First-principles data

## AuHf3 [#123]
HSE06 results
density of states within about 0.2 eV of the Fermi level: 0.478 states/eV per atom
mean Fermi velocity: 3.776 10⁵ m/s

## MoHfSi2C4 [#156], keeping the TiMoSi2C4 lattice
HSE06 results
calculated band gap: 0.0 eV

## antiferrodistortive STO, (110) plane strained biaxially by -0.75%
HSE06 results
volume: 12 Å³/atom
measured: unstrained SrTiO3 (I4/mcm): volume 11.84 Å³/atom (diffraction)

## Fe4ReTi [#216]
PET-OMat-S (machine-learned potential) results
remark: without LO-TO splitting
top optical phonon: 379 cm-1

## L10 PtCo [#123], +1% axial strain in the [001] direction
optB88-vdW results
net moment: 1.1 μB/atom
measured: unstrained PtCo (P4/mmm): net moment 1.2 μB/atom

## Rh2Ni7 [Fmmm]
PBEsol results
volume: 11 Å³/atom

## ordered Sn2.5Si1.5Pb [#44]
PBEsol results
volume: 31 Å³/atom

## enargite-type copper selenophosphate, (001) plane strained biaxially by -1%
r2SCAN results
volume: 20 Å³/atom
measured: unstrained Cu3PSe4 (Pmn21): volume 20.39 Å³/atom (diffraction)

## CuInSeS [P-4]
HSE06 results
calculated band gap: 1.0 eV
measured: CuInSeS (I-42d): band gap 1.25 eV (powder, diffuse reflectance)

## CdNiLa2O6 [#148], R-3 ordering, 50% unlike pairs
PBEsol results
energy relative to the R-3 order with 57% unlike pairs: 63.76 meV/atom

## Ru5Mo2Ti3 [#123]
r2SCAN results
energy of formation: -0.4 eV/atom

## Zn4CsP3 [#166]
HSE06 results
calculated smallest direct gap: 1.286 eV